Computed values

Q: What does HSE06 give for antifluorite K2ReCl6 (#225) (remark: not the ground state)?
A: The lattice constant a is 9.990 Å, the ρ is 3.179 g/cm3, the mean nearest-neighbour distance is 2.617 Å, the shortest K–X distance (X in the first shell) is 3.535 Å and the largest K–ligand distance in the first coordination shell is 3.535 Å.
Experiment gives it a = 9.763 Å (120 K, neutron powder diffraction) and a density of 3.34 g/cm³.

Q: What does PBEsol+DMFT give for Fe3Ni (#10)?
A: The maximum long-time d-shell magnetic moment in the paramagnetic phase is 1.932 μ_B and the maximum short-time (τ = 0) d-shell moment is 2.424 μ_B.

Q: What does r2SCAN give for Pb3TaZr2O9 (#164)?
A: The formation energy is -2.57 eV/atom.

Q: What does HSE06+D3 give for AlI2Br (#12)?
A: The computed direct band gap is 4.458 eV.

Q: What does HSE06 give for BaMg2Si2O7 (#15) (+4.5% equibiaxial strain in (001), other strain components zero) (remark: without LO-TO splitting)?
A: The maximum zone-center phonon frequency (no LO-TO splitting) is 1046 cm⁻¹.

Q: What does PBEsol give for Fe4PtNi3 (C2/m)?
A: The ρ is 10.76 g/cm3, the mean nearest-neighbour distance is 2.470 Å, the lattice constant a is 8.048 Å, the unit cell dimension b is 3.568 Å, the c-axis lattice parameter is 7.127 Å and the β (conventional cell) is 116.2 deg.

Q: What does SevenNet-0 (machine-learned potential) give for MnCo4Pd (#10)?
A: The volume is 11.7 Å^3/atom.

Task: estimate the r2SCAN result for Ti4Ir2Co (#166).
Answer: formation energy -0.69 eV/atom

Task: estimate the r²SCAN+SOC result for YSnGe (#194).
Answer: formation energy -0.39 eV/atom

Task: estimate the r2SCAN result for VGe2 (#70).
Answer: formation energy -0.10 eV/atom

Task: estimate the r2SCAN result for FeZnSn2O6 (#146).
Answer: average DOS within approximately ±0.2 eV of the Fermi level 0.493 states/eV per atom, spin polarization near the Fermi level -96.13 % and maximum local spin moment 3.722 μ_B

Q: What does HISS give for Mn2Au4Ni3 (#12)?
A: The magnetic moment is 1.32 Bohr magnetons per atom.